With r2SCAN+rVV10, we obtain for VAl31Bi16Sb16 (C2) a magnetic moment of 0.00 μB per atom.
Calculations on Bi11 F36 Ga1 (C2) with r2SCAN0 yield a cell volume per atom of 12.9 A^3/atom.
Experimentally, Ge1 Na1 O4 Sm1 (Pna21) has a volume of 14.31 Å³/atom (diffraction). Calculations on Ge1 Na1 O4 Sm1 (Pnma) with r²SCAN yield a cell volume per atom of 14.5 A^3/atom.
Calculations on Y24Al7IrO48 (P1) with r²SCAN yield a cell volume per atom of 13.1 A^3/atom.
Calculations on Ga3 Ge1 La4 (Pmm2) with r²SCAN (remark: the magnetic order is undecided) yield a max. atomic moment of 0.17 μ_B, a spontaneous magnetization of 0.07 T and a magnitude of the spin polarization at the Fermi level of 43 %.
Calculations on C1 Ta2 Te2(0001) surface (P3m1) with vdW-DF-cx yield a surface energy σ of 0.21 J/m².
With r2SCAN+U, we obtain for ScVO3 (Pnma) a cell volume per atom of 10.3 A^3/atom.
With r²SCAN, we obtain for a neutral N-site vacancy ($\mathrm{V_{N}}$) in Gd3 In1 N1 (Pm$\bar{3}$m) a net magnetic moment of the vacancy supercell relative to the pristine supercell of 3.41 μ_B.
With GGA-PBEsol, we obtain for Cu3 Ga1 Li2(10$\bar{1}$1) surface (R$\bar{3}$m) an electron work function of 3.39 eV.
Calculations on Ba2 Bi1 Ga11 O20 (Cm) with r²SCAN yield a formation energy of -2.19 eV/atom.
Calculations on Pt8 Ti1 (I4/mmm) with r2SCAN, for its lowest face yield a surface energy of 1.86 J/m² and a WF of 5.41 eV.
Calculations on Cd2 Ga2 O5 (R3m) with HSE06 with spin-orbit coupling where it matters, at 300 K yield an n-type DOS effective mass m$_d$* at the HSE06 level of 0.22 m0.
With r²SCAN, we obtain for B2 Mo2 Os1 (Pnnm) a K$_0$ of 339 GPa.
With r2SCAN+rVV10, we obtain for scheelite-type AgTcO4 (I41/a) a computed electronic band gap of 1.56 eV.
Calculations on B1 Li1 Si1(111) surface (F$\bar{4}$3m) with r2SCAN+rVV10 (remark: may be polar) yield a surface energy σ of 2.04 J/m².
Calculations on Ba(310) surface (Im$\bar{3}$m) with r²SCAN yield a surface energy σ of 0.36 J/m².